AlGaV2Se8 (C2) (-0.75% biaxial strain in the (001) plane) was studied in DFT-PBEsol, where its energy relative to the unstrained structure equals 0.432 meV per atom and its half-trace of the in-plane stress tensor (compression negative) equals -0.373 GPa.

Within DFT-PBE, ZrCuSi₂ (zirconium copper silicide) (P4/nmm, #129) (-3% biaxial strain in the (001) plane, other dimensions held) is found to have a lowest Γ-point phonon frequency excluding acoustic modes (imaginary reported as negative) of 148.4 cm-1.

Experiment gives TiSi (Pnma) a = 6.55, b = 3.64, c = 4.99 Å (published cell of synthetic TiSi, on the paper's own axes). Experiment gives unstrained TiSi (yeite, FeB type, Pnma) a density of 4.24 g/cm³ (single crystal, calculated from EBSD cell and empirical formula). Within DFT-PBEsol, FeB-type TiSi (Pnma, #62) (+1.5% biaxial strain in the (010) plane) is found to have a unit cell dimension a of 6.549 Å, a unit cell dimension b of 3.585 Å, a c-axis lattice parameter of 5.039 Å, a crystallographic density D_x of 4.265 g cm⁻³, an average nearest-neighbour interatomic distance of 2.479 Å and a minimum distance from Ti to its nearest neighbors of 2.565 Å.

AgNaCl₂ (silver sodium chloride) (R3̄m, #166) was studied in DFT-PBEsol, where its unit cell dimension a equals 3.958 Å, its c-axis lattice parameter equals 18.63 Å, its crystallographic density D_x equals 3.977 g cm⁻³ and its average nearest-neighbour interatomic distance equals 2.747 Å.

Within MACE-MPA-0 (machine-learned potential), M'-type YTaO₄ (-2.25% biaxial strain in the (001) plane) is found to have an energy relative to the unstrained structure of 9.478 meV per atom and a half-trace of the in-plane stress tensor (compression negative) of -5.593 GPa.

In experiments on In0.5Al0.5N (alloy, wurtzite, P63mc), the optical gap is 2.56 eV (film, sputtered on sapphire, degenerate n-type 10^20-10^21 cm-3, Burstein-Moss shifted). Within HSE06@PBE, ordered In₀.₅Al₀.₅N (P3m1, #156) (-0.5% biaxial strain in the (0001) plane) is found to have a calculated lowest direct band-gap energy E_dir of 2.040 eV.

ScAlN2 (R-3m) was studied in WC, where its ΔE_f equals -1.9 eV/atom.

Measurements on SiO2 (C2221) find a volume of 15.08 Å³/atom (diffraction). SiO₂ (C222₁, #20) was studied in MACE-MPA-0 (machine-learned potential), where its average volume per atom equals 16 Å3/atom.